EAM (force field) predicts that bcc metallic silver has an average volume per atom of 17.2 Å^3/atom. In the lab, Ag (Fm-3m) shows a volume of 17.06 Å³/atom (diffraction).